Task: estimate the r2SCAN+D3(BJ)-ATM result for KAsF4 [C2] (-0.75% (001) biaxial strain).
Answer: cell volume per atom 16.6 Å^3/atom

Q: What does PET-MAD-S 1.6 (machine-learned potential) give for B3NP2 [Imm2] (+1.5% [010] uniaxial strain)?
A: The cell volume per atom is 9.7 Å^3/atom.

Task: estimate the MACE-MPA-0 (machine-learned potential) result for VRu2 [Immm] (-0.8% biaxial strain in the (100) plane).
Answer: cell volume per atom 13.7 Å^3/atom

Task: estimate the PET-OMat-S (machine-learned potential) result for Rh7In [Fm-3m].
Answer: cell volume per atom 14.7 Å^3/atom

Q: What does MACE-MPA-0 (machine-learned potential) give for PtMn [Pm-3m] (remark: not the ground state)?
A: The cell volume per atom is 15.1 Å^3/atom.
Experimentally, PtMn (P4/mmm) has a volume of 14.66 Å³/atom (diffraction).

Q: What does DFT (r2SCAN) give for SrZnSi [P63/mmc]?
A: The cell volume per atom is 23.8 Å^3/atom.

Q: What does HSE06+D3(BJ) give for HfTe2S [P21/m]?
A: The cell volume per atom is 23.6 Å^3/atom.

Task: estimate the hybrid DFT (HSE06) result for La2Sc3P4As [Imm2] (+1.6% (010) biaxial strain).
Answer: cell volume per atom 23.3 Å^3/atom

Task: estimate the AM05 result for W2CoCu [Pmm2].
Answer: cell volume per atom 13.1 Å^3/atom

Task: estimate the PET-OMat-S (machine-learned potential) result for Au2InGaSe2Te2 [C2].
Answer: cell volume per atom 29.9 Å^3/atom

Task: estimate the vdW-DF3-opt2 result for SrMg2Y [P4/mmm].
Answer: cell volume per atom 30.7 Å^3/atom

Task: estimate the PET-MAD-S 1.6 (machine-learned potential) result for Hg2Mg2Se3Te [P-4m2] (+0.8% (100) biaxial strain).
Answer: cell volume per atom 29.6 Å^3/atom

Task: estimate the DFT (r2SCAN) result for Rb2H2Te [C2/c].
Answer: cell volume per atom 31.2 Å^3/atom

Task: estimate the PET-OMat-S (machine-learned potential) result for PdPt2Bi2 [R-3m].
Answer: cell volume per atom 21.9 Å^3/atom

Q: What does DFT-LDA give for Ca2SF2 [P-3m1]?
A: The cell volume per atom is 16.5 Å^3/atom.

Q: What does rVV10 give for BiSe2S3F [P1]?
A: The cell volume per atom is 25.0 Å^3/atom.